First-principles data

| formula | space group | case | method | remark | atomic volume [Å³/atom] | measured |
|---|---|---|---|---|---|---|
| ferroelectric NaNO₂ | - | - | r2SCAN+D3(BJ) | - | 12.7 | volume = 13.92 Å³/atom (diffraction) |
| BaIrNiGa | R3m, No. 160 | - | r2SCAN | - | 22.3 | - |
| α-MoB₂ | P6/mmm, No. 191 | - | r2SCAN | - | 8.7 | volume = 8.36 Å³/atom (diffraction) |
| TiIrAl | P-62m, No. 189 | - | HSE06 | - | 15.0 | - |
| BaCaZnSb₂ | Cmc2₁, No. 36 | - | r2SCAN+SOC | - | 31.6 | - |
| Hf3S2Se3Te | Cm | - | HSE06+D3(BJ) | - | 23.7 | - |
| KSrP | F-43m, No. 216 | - | LDA | - | 31.6 | - |
| CdZn₃Hg₂S₅Se | Cm, No. 8 | +3.6% biaxial strain in the (001) plane | PET-MAD-S 1.6+D3(BJ) (machine-learned potential) | - | 23.6 | - |
| Mo₃B₄ | Immm, No. 71 | - | HSE06 | - | 9.5 | - |
| PbSi₃C₆ | Cm, No. 8 | at 10 GPa | PBEsol | - | 10.2 | - |
| tetragonal AgInSe₂ | - | +0.5% biaxial strain in the (110) plane | AM05 | - | 27.7 | unstrained AgInSe2 (I-42d): volume = 27.00 Å³/atom (diffraction) |
| AgPS | Pnma, No. 62 | at 3 GPa | r2SCAN | - | 19.9 | - |
| Rb₂Na₂MgZn₃As₄ | Fmm2, No. 42 | at 3 GPa | HSE06 | - | 23.1 | - |
| ordered Sn₀.₃₇₅Ge₀.₂₅Si₀.₃₇₅ | P3m1, No. 156 | - | HSE06 | - | 26.0 | - |
| CuAu-I Ga₀.₅Al₀.₅As | - | -1.5% biaxial strain in the (100) plane | optPBE-vdW | - | 23.4 | - |
| RuCuBi₂O₆ | R3, No. 146 | at 4 GPa | PBEsol | not the ground state | 11.9 | - |
| ScIrGa2 | Cmcm | at 3 GPa | HSE06 | - | 16.4 | - |
| Ca₈SnGeP₂ | I4/mmm, No. 139 | - | PET-OMat-S (machine-learned potential) | - | 30.0 | - |
| In₂Ga₂AsP₂Sb | P2, No. 3 | at 0.5 GPa | r2SCAN | - | 25.5 | - |
| Ta5NbRu2 | I4/mmm | - | HISS | - | 16.7 | - |
| Li2MgSnS4 | P2/m | - | PET-OMat-S (machine-learned potential) | - | 18.3 | - |
| ScMoN₃ | Ama2, No. 40 | - | r2SCAN | - | 13.1 | - |
| ZrTi₅N₆ | P-3m1, No. 164 | - | r2SCAN | - | 9.9 | - |
| RbF2 | I4/mmm | - | MS1 | - | 19.9 | - |
| Pb2SnSTe2 | P3m1 | at 3 GPa | LAK | - | 31.9 | - |
| CsNa₂Bi | Pmmn, No. 59 | at 6 GPa | PBEsol | - | 27.0 | - |
| Ca₂ZnNSb | P4/mmm, No. 123 | - | optB86b-vdW | - | 19.9 | - |
| ErNbAl₄ | F-43m, No. 216 | - | PBEsol+U | - | 17.4 | - |
| InGa₃N₂As₂ | P3m1, No. 156 | - | PBEsol+D3(BJ) | - | 17.1 | - |
| Bi₃S₃O₂ | I4/mmm, No. 139 | +1.5% uniaxial strain along [100] | r2SCAN+D3(BJ) | - | 20.6 | unstrained Bi3S3O2 (I4/mmm): volume = 20.31 Å³/atom (diffraction) |
| Pt₇Ni₂ | P-31m, No. 162 | at 2.5 GPa | r2SCAN+rVV10 | - | 14.2 | - |
| Nb5Hf | C2/m | -1.5% uniaxial strain along [100] | HSE12s+SOC | - | 18.6 | - |